Computed values

Q: What does PBE give for BaLaCu2O6 (P4/mmm)?
A: The C44 is 72.60 GPa.

Q: What does MACE-MPA-0 (machine-learned potential) give for N4NbTi2V (R3m)?
A: The C44 is 171.2 GPa, the ν_H is 0.290, the aggregate compressional wave velocity V_P is 8.119 km s⁻¹, the transverse elastic wave velocity in the polycrystal is 4.417 km s⁻¹ and the elastic Debye temperature θ_D is 689.0 K.

Q: What does PET-OMAD-S (machine-learned potential) give for GaInNSb (P3m1)?
A: The C44 is 12.03 GPa.

Q: What does PET-MAD-S 1.6 (machine-learned potential) give for TaWMoN3 (P3m1)?
A: The C44 is 56.14 GPa.

Task: estimate the PBE result for AuCu3-type YSn3 (Pm-3m) (on the lattice of YIn3).
Answer: C44 33.50 GPa, ν_H 0.364, aggregate compressional wave velocity V_P 3.658 km s⁻¹, transverse elastic wave velocity in the polycrystal 1.690 km s⁻¹ and elastic Debye temperature θ_D 193.4 K
In experiments on unstrained YSn3 (Pm-3m), the Debye temperature is 210 K (calorimetric).

Task: estimate the MACE-MPA-0 (machine-learned potential) result for MnNi2Pd (R3m) (remark: not the ground state).
Answer: C44 65.59 GPa, ν_H 0.301, aggregate compressional wave velocity V_P 4.941 km s⁻¹, transverse elastic wave velocity in the polycrystal 2.636 km s⁻¹ and elastic Debye temperature θ_D 373.8 K

Task: estimate the GFN1-xTB (tight binding) result for In2Ga3P5 (R3m).
Answer: C44 29.02 GPa

Task: estimate the optB88-vdW result for AsGaIn2Sb2 (P3m1) (remark: doubtful).
Answer: C44 19.18 GPa, ν_H 0.299, calculated Vickers hardness (empirical relation) 2.894 GPa, aggregate compressional wave velocity V_P 3.567 km s⁻¹, transverse elastic wave velocity in the polycrystal 1.910 km s⁻¹ and elastic Debye temperature θ_D 198.9 K

Q: What does SevenNet-0 (machine-learned potential) give for Al2AsP (P3m1)?
A: The C44 is 31.64 GPa, the ν_H is 0.306, the calculated Vickers hardness (empirical relation) is 5.389 GPa, the aggregate compressional wave velocity V_P is 6.519 km s⁻¹, the transverse elastic wave velocity in the polycrystal is 3.447 km s⁻¹ and the elastic Debye temperature θ_D is 408.8 K.

Q: What does GFN1-xTB (tight binding) give for InN?
A: The C44 is 22.86 GPa, the ν_H is 0.335, the calculated Vickers hardness (empirical relation) is 4.314 GPa, the aggregate compressional wave velocity V_P is 4.326 km s⁻¹, the transverse elastic wave velocity in the polycrystal is 2.157 km s⁻¹ and the elastic Debye temperature θ_D is 278.0 K.
When it is measured, the nanoindentation hardness is 8.8 GPa (295 K, nanoindentation on the basal faces) and the Debye temperature is 660 K (calorimetric, fit over narrow temperature range, heat capacity Debye fit). When InN (P63mc) is measured, the C44 is 55 GPa (film, grazing-incidence inelastic x-ray scattering).

Task: estimate the PBEsol result for GaSc2InN4 (P4/mmm).
Answer: C44 137.6 GPa

Task: estimate the PBEsol result for HgZnSSe (R3m).
Answer: C44 18.74 GPa, ν_H 0.349, aggregate compressional wave velocity V_P 3.628 km s⁻¹, transverse elastic wave velocity in the polycrystal 1.748 km s⁻¹ and elastic Debye temperature θ_D 203.4 K

Task: estimate the PBEsol result for rock-salt NZr.
Answer: C44 121.5 GPa, ν_H 0.253, aggregate compressional wave velocity V_P 8.082 km s⁻¹, transverse elastic wave velocity in the polycrystal 4.649 km s⁻¹ and elastic Debye temperature θ_D 675.1 K
When NZr (Fm-3m) is measured, the C44 is 138 GPa (295 K, neutron scattering), the Poisson's ratio is 0.26 and the Debye temperature is 515 K (B1, calorimetric, computed per mole of metal atoms only, low-temperature specific heat).

Q: What does EAM (force field) give for Cu5Pt3 (P-6m2)?
A: The C44 is 31.32 GPa, the ν_H is 0.411, the aggregate compressional wave velocity V_P is 3.865 km s⁻¹, the transverse elastic wave velocity in the polycrystal is 1.505 km s⁻¹ and the elastic Debye temperature θ_D is 216.7 K.

Task: estimate the SevenNet-l3i5 (machine-learned potential) result for Co4NiSn10 (I4/mmm).
Answer: C44 17.83 GPa, ν_H 0.358, aggregate compressional wave velocity V_P 3.694 km s⁻¹, transverse elastic wave velocity in the polycrystal 1.737 km s⁻¹ and elastic Debye temperature θ_D 212.6 K

Q: What does SevenNet-l3i5 (machine-learned potential) give for SnHfO4 (P-421m)?
A: The C44 is 88.03 GPa and the ν_H is 0.304.

Q: What does PET-OMAD-S (machine-learned potential) give for Ge2PbSi (P-4m2) (on the lattice of SnSiGe2)?
A: The C44 is 29.62 GPa.

Task: estimate the PET-OMat-S (machine-learned potential) result for Al3FeGaNi3 (P4mm).
Answer: C44 112.5 GPa, ν_H 0.310, aggregate compressional wave velocity V_P 6.176 km s⁻¹, transverse elastic wave velocity in the polycrystal 3.238 km s⁻¹ and elastic Debye temperature θ_D 470.7 K

Q: What does PET-MAD-S 1.6 (machine-learned potential) give for CN8Si5 (I-4)?
A: The C44 is 234.9 GPa, the ν_H is 0.241, the calculated Vickers hardness (empirical relation) is 26.47 GPa, the aggregate compressional wave velocity V_P is 12.05 km s⁻¹, the transverse elastic wave velocity in the polycrystal is 7.042 km s⁻¹ and the elastic Debye temperature θ_D is 1123 K.

Q: What does PET-OMat-S+D3(BJ) (machine-learned potential) give for In5GaP6 (P3m1)?
A: The C44 is 27.73 GPa, the ν_H is 0.296, the calculated Vickers hardness (empirical relation) is 4.787 GPa, the aggregate compressional wave velocity V_P is 4.852 km s⁻¹, the transverse elastic wave velocity in the polycrystal is 2.610 km s⁻¹ and the elastic Debye temperature θ_D is 298.0 K.

Q: What does PET-MAD-S 1.6 (machine-learned potential) give for CaTiMoO6 (P312)?
A: The C44 is 45.29 GPa, the ν_H is 0.304, the aggregate compressional wave velocity V_P is 6.561 km s⁻¹, the transverse elastic wave velocity in the polycrystal is 3.484 km s⁻¹ and the elastic Debye temperature θ_D is 498.8 K.

Q: What does PET-MAD-S 1.6 (machine-learned potential) give for GaAlInP3 (P3m1)?
A: The C44 is 35.19 GPa.

Task: estimate the EAM (force field) result for AgCuTi2 (P4mm) (remark: doubtful: it relaxed to a cell whose proportions differ from the given one's by over 8%).
Answer: C44 68.47 GPa, ν_H 0.366, aggregate compressional wave velocity V_P 4.469 km s⁻¹, transverse elastic wave velocity in the polycrystal 2.052 km s⁻¹ and elastic Debye temperature θ_D 270.8 K

Q: What does MACE-MPA-0 (machine-learned potential) give for Cu3In2O6Sc (P-3m1)?
A: The C44 is 15.75 GPa, the ν_H is 0.366, the aggregate compressional wave velocity V_P is 5.409 km s⁻¹, the transverse elastic wave velocity in the polycrystal is 2.485 km s⁻¹ and the elastic Debye temperature θ_D is 346.4 K.

Task: estimate the PET-OMat-S (machine-learned potential) result for rock-salt ZnO (Fm-3m).
Answer: C44 49.21 GPa, ν_H 0.342, aggregate compressional wave velocity V_P 5.971 km s⁻¹, transverse elastic wave velocity in the polycrystal 2.927 km s⁻¹ and elastic Debye temperature θ_D 450.9 K
Experiment gives ZnO (P63mc) a Poisson's ratio of 0.34, a longitudinal speed of sound of 6.4 km/s (300 K) and a transverse speed of sound of 2.84 km/s (Voigt-Reuss-Hill average of measured elastic constants). Experiment gives ZnO (wurtzite, P63mc) a Debye temperature of 400 K (300 K).

Task: estimate the SevenNet-l3i5 (machine-learned potential) result for CGePbSi (R3m).
Answer: C44 0.68 GPa

Task: estimate the r2SCAN result for Cu.
Answer: C44 91.55 GPa, ν_H 0.342, aggregate compressional wave velocity V_P 5.098 km s⁻¹, transverse elastic wave velocity in the polycrystal 2.498 km s⁻¹ and elastic Debye temperature θ_D 370.7 K
In experiments on it, the C44 is 75 GPa (single crystal, 300 K), the Poisson's ratio is 0.34 (fcc, 298 K), the longitudinal speed of sound is 4.76 km/s (polycrystal, 295 K), the transverse speed of sound is 2.33 km/s (polycrystal) and the Debye temperature is 343 K (fcc).

Q: What does GFN1-xTB (tight binding) give for Ge3Si7 (I-4m2)?
A: The C44 is 51.85 GPa, the ν_H is 0.278, the calculated Vickers hardness (empirical relation) is 6.445 GPa, the aggregate compressional wave velocity V_P is 6.742 km s⁻¹, the transverse elastic wave velocity in the polycrystal is 3.741 km s⁻¹ and the elastic Debye temperature θ_D is 439.0 K.

Q: What does PET-MAD-S 1.6 (machine-learned potential) give for Al2F9Ga (P-3m1)?
A: The C44 is 106.0 GPa.

Task: estimate the MACE-MPA-0 (machine-learned potential) result for AuCoSn2Zr2 (R3m).
Answer: C44 59.44 GPa, ν_H 0.305, aggregate compressional wave velocity V_P 4.710 km s⁻¹, transverse elastic wave velocity in the polycrystal 2.496 km s⁻¹ and elastic Debye temperature θ_D 300.5 K

Q: What does SevenNet-l3i5 (machine-learned potential) give for Cl3Cs2Rb (I4/mmm)?
A: The C44 is 1.33 GPa.

Task: estimate the PET-OMAD-S+D3(BJ) (machine-learned potential) result for Cd5S2Se2Te (I-4m2).
Answer: C44 20.80 GPa